DFT results

compound & space group & case & theory & remark & result & experiment \\
\hline
YRhTe & F-43m & - & DFT (PBEsol) & - & average electron effective mass 0.12 m0 & - \\
IO2F & Cc & +3% biaxial strain in the (010) plane & GW (G₀W₀@r2SCAN) & - & computed band-gap energy 4.00 eV & - \\
CaInMgSc & F$\bar{4}$3m, cubic & - & LDA (VWN) & - & density of states within about 0.2 eV of the Fermi energy 0.694 states/eV per atom; average Fermi velocity 2.864 10⁵ m/s & - \\
Ga$_{2}$In$_{2}$N$_{5}$Sc & R3m, rhombohedral & - & MACE-MPA-0 (machine-learned potential) & - & lowest Γ-point phonon frequency excluding acoustic modes (imaginary reported as negative) 41.94 cm^-1 & - \\
AgCu$_{5}$Si & P4/mmm, tetragonal & at the lattice parameters of Pd$_{5}$AgSi & DFT-LDA & - & density of states within about 0.2 eV of the Fermi energy 0.396 states/eV per atom & - \\
Y2VAsO8 & I-4m2 & - & PET-OMat-S (machine-learned potential) & - & bulk modulus B 124 GPa & - \\
B$_{2}$InP$_{3}$ & P3m1, trigonal & - & rev-vdW-DF2 & - & volume per atom 15.9 Å^3/atom & - \\
CoCu$_{2}$NiRu$_{2}$Ti$_{6}$ & I4mm, tetragonal & - & HSE12 & - & density of states within about 0.4 eV of the Fermi energy 0.511 states/eV per atom & - \\
rock-salt ScSb & Fm-3m & - & PET-OMAD-S (machine-learned potential) & - & bulk modulus B 68 GPa & bulk modulus 58 GPa \\
Sn3Pb3S2Se4 & C2 & - & PET-OMat-S (machine-learned potential) & without LO-TO splitting & highest phonon wavenumber at q = 0 (without LO–TO splitting) 185 cm^-1 & - \\
AlCuGa & I4mm, tetragonal & - & rVV10 & - & formation energy per atom -0.02 eV atom⁻¹ & - \\
Ga$_{2}$IrRu & Fm$\bar{3}$m, cubic & - & DFT-LDA & doubtful & average Fermi velocity 7.303 10⁵ m/s & - \\
ordered In$_{0.8}$Ga$_{0.2}$Sb & R3m, rhombohedral & - & PET-MAD-S 1.6 (machine-learned potential) & without LO-TO splitting & highest phonon wavenumber at q = 0 (without LO–TO splitting) 205 cm^-1 & - \\
Li3N & Pm-3m & -2% uniaxial strain along [001] & DFT (PBEsol) & - & volume per atom 14.0 Å^3/atom & unstrained Li3N (P6/mmm): volume 11.36 Å³/atom (diffraction) \\
Mg$_{2}$PtZn & P4/mmm, tetragonal & - & HSE06 hybrid DFT & - & formation energy per atom -0.55 eV atom⁻¹ & - \\
ordered Mg$_{0.6}$Zn$_{0.4}$O & I4/mmm, tetragonal & sheared by +3.6% between the [001] and [100] axes & rigid-ion Morse (force field) & - & strain energy 4.222 meV/atom; shear stress 4.026 GPa & - \\